| Compound | Space group | Case | measured | Method | Remark | Result |
|---|---|---|---|---|---|---|
| BeZn₅S₃Se₃ | Cm, #8 | Te-for-S substitution (site 2 of 3), substitution level 1/9 | - | PBEsol | doubtful: it relaxed to a cell whose proportions differ from the given one's by over 8% | calculated widest gap near the Fermi level 1.744 eV; calculated gap between filled and empty levels 1.744 eV |
| hexagonal perovskite Ba₅Nb₄O₁₅ | - | Bi-for-Nb substitution (6-fold site), substitution level 1/4 | undoped Ba5Nb4O15 (P-3m1): band gap 3.59 eV (powder, UV-vis diffuse reflectance) | PBEsol | - | calculated widest gap near the Fermi level 1.943 eV; calculated gap between filled and empty levels 1.943 eV |
| In3Ga2AlN6 | P2 | C substituting for N (next to 2 Ga and 2 In), 1 in 12 | - | HSE06 | doubtful | calculated widest gap near the Fermi level 0.778 eV; net spin moment of the cell 1 μB; largest spin moment on one atom 0.316 μB |
| B-V₂O₅ | C2/c, #15 | Pt-for-vanadium substitution, Pt doping level: 12.5% | undoped V2O5 (Pmmn): band gap 2.23 eV | PBEsol | - | calculated widest gap near the Fermi level 1.074 eV; calculated gap between filled and empty levels 0.025 eV |